Simulation summary

Al1 As1, -3% uniaxial strain along [111] by PBE → lowest zone-centre optic mode frequency (negative when imaginary) 349.8 cm^-1, mean clamped-ion dielectric constant 9.473; vs measured: unstrained Al1 As1 (zincblende, F-43m): electronic permittivity = 8.16
CaGeCS (space group Pmm2) by PBEsol (remark: doubtful: the gap is so narrow that the bands may be inverted) → orientationally averaged effective hole mass (harmonic average) 1.633 m_e
ZrSn4S8Se2 (space group P3m1), +1.5% biaxial strain in the (0001) plane, other dimensions held by LDA → electron effective mass m* 0.54 m_e
ordered InAs0.75P0.25 (space group No. 215) by PBE → cell volume per atom 28.6 Å³/atom
Co (space group No. 225) by PBEsol → elastic stiffness c12 192.3 GPa, elastic stiffness c44 166.3 GPa, largest single-site spin moment (m_max) 1.728 μB, ν (Hill average) 0.288, longitudinal sound velocity vl (polycrystalline) 6.499 km/s, transverse elastic wave velocity in the polycrystal 3.545 km/s; vs measured: C12 = 160 GPa (298 K), C44 = 92 GPa (298 K), Poisson's ratio = 0.337 (β (fcc), 298 K); Co (P63/mmc): transverse speed of sound = 3.04 km/s; Co (cubic close-packed (fcc), nanocrystalline, Fm-3m): ordered moment = 1.8 μB (film, 21.6 nm, for Co, 300 K, SQUID magnetometry); Co (hcp, P63/mmc): longitudinal speed of sound = 5.798 km/s (polycrystal)
Co1 Mn1 O6 Y2 (space group No. 187), +2% biaxial strain in the (11-20) plane, other dimensions held by r2SCAN (remark: not the ground state) → magnetic moment per atom 0.77 μB/atom
Hf3 S4 Se2, atomically thin sheet, -0.5% uniaxial strain in its plane, at right angles to a shortest lattice vector by SevenNet-0 (machine-learned potential) → E_strain 0.169 meV per atom, uniaxial stress (tension positive) -0.277 N/m
NiPS3, sheet by PBE (remark: not the ground state) → valence band maximum below the vacuum level 5.26 eV
Hf1 O6 Sn1 Sr2 (space group No. 87) by LDA+U → calculated lowest direct band-gap energy E_dir 3.687 eV
ordered Ta0.5Nb0.5N (space group No. 6) by r2SCAN → a 5.221 angstrom, cell length b 2.912 angstrom, unit-cell parameter c 9.042 angstrom, density 10.94 g/cc, ⟨dNN⟩ 2.078 angstrom, angle β between the conventional lattice vectors a and c 90.00 degrees
As2 K4 Zn1 (space group No. 20) by WC → cell volume per atom 32.7 Å³/atom; vs measured: As2 K4 Zn1 (R-3m): volume = 36.67 Å³/atom (293 K, diffraction)
eskolaite (Cr2O3), +1% biaxial strain in the (10-10) plane by WC → largest single-site spin moment (m_max) 2.648 μB; vs measured: unstrained Cr2O3 (R-3c): ordered moment = 2.8 μB (for Cr, 4.2 K)
NbTi3O8 (space group Immm), -0.5% biaxial strain in the (001) plane by PBEsol → cell volume per atom 10.6 Å³/atom
Cd1 Se1 Si1 Te2, atomically thin sheet, -1% uniaxial strain in its plane, at right angles to a shortest lattice vector by PBEsol (remark: doubtful) → workfunction 4.72 eV
Ga1 O3 Sc1 (space group No. 148) by HSE06 → calculated electronic band gap 6.03 eV
LiRuN (space group P63mc) by TPSS → bulk modulus 102 GPa